How well do first-principles methods describe C5H5N2NaO4 (P-1)?

Volume
- measured: 10.53 Å³/atom (93 K, diffraction)
- calculated, r2SCAN+rVV10: 10.24 Å³/atom